Computed values

According to AM05, AuBaSn [#187] has a density of states within about 0.2 eV of the Fermi energy of 0.663 states/eV per atom and an average Fermi velocity of 4.353 10⁵ m/s.
According to DFT-PBEsol, C<sub>4</sub>SiTi<sub>2</sub>V [#156] (-0.5% uniaxial strain along [11-20]) has a density of states within about 0.2 eV of the Fermi energy of 0.351 states/eV per atom, a strain energy E<sub>s</sub> of 0.211 meV atom⁻¹ and a σ (uniaxial, tension positive) of -1.138 GPa.
At the TM level, Ba<sub>2</sub>P [#225] shows a density of states within about 0.2 eV of the Fermi energy of 0.744 states/eV per atom and an average Fermi velocity of 3.501 10⁵ m/s.
At the DFT (LDA) level, CaMn<sub>2</sub>P<sub>2</sub> [#164] shows a density of states within about 0.2 eV of the Fermi energy of 0.737 states/eV per atom, a near-E<sub>F</sub> spin polarization of 10.62 % and a maximum local spin moment of 1.957 μB. When it is measured, the ordered moment is 4.2 μB (single crystal, for Mn, 6 K, single-crystal neutron diffraction).
At the HISS level, CaF2-type nickel disilicide (+2.25% biaxial strain in the (110) plane) shows a density of states within about 0.2 eV of the Fermi energy of 0.230 states/eV per atom, an average Fermi velocity of 7.636 10⁵ m/s, a strain energy E<sub>s</sub> of 10.24 meV atom⁻¹ and an average in-plane stress (σ<sub>xx</sub> + σ<sub>yy</sub>)/2 (tensile > 0) of 6.434 GPa.
At the DFT-r2SCAN level, Au<sub>2</sub>SrZn<sub>2</sub> [#139] shows a density of states within about 0.2 eV of the Fermi energy of 0.401 states/eV per atom, a polarization-averaged intraband plasma energy of 5.938 eV, an intraband plasma frequency ω<sub>p</sub> (E ∥ ab) of 6.344 eV, a direction-averaged ρλ of 12.79 10⁻¹⁶ Ω m², a basal-plane ρλ of 10.90 10⁻¹⁶ Ω m² and a ρ<sub>0λ</sub> along c of 19.56 10⁻¹⁶ Ω m².
According to DFT-r2SCAN, NbNi [#123] (on the lattice of NbPt) has a density of states within about 0.2 eV of the Fermi energy of 0.893 states/eV per atom, an average Fermi velocity of 4.496 10⁵ m/s, a near-E<sub>F</sub> spin polarization of -5.79 % and a maximum local spin moment of 0.311 μB.
According to DFT (LDA), C<sub>3</sub>GePbSi<sub>2</sub>Sn [#8] has a density of states within about 0.2 eV of the Fermi energy of 0.089 states/eV per atom.
At the v2-sregTM level, CoRuTa [#194] (+1.5% uniaxial strain along [0001]) shows a density of states within about 0.2 eV of the Fermi energy of 0.640 states/eV per atom.
According to WC, NiSi<sub>2</sub>V<sub>2</sub> [#71] has a density of states within about 0.2 eV of the Fermi energy of 0.514 states/eV per atom.
At the DFT-r2SCAN level, Si<sub>3</sub>Ti<sub>2</sub>V [#38] shows a density of states within about 0.2 eV of the Fermi energy of 0.554 states/eV per atom.
According to r²SCAN+D3(BJ)-ATM, Cu2PS4 [I-42m] has a density of states within about 0.2 eV of the Fermi energy of 0.899 states/eV per atom.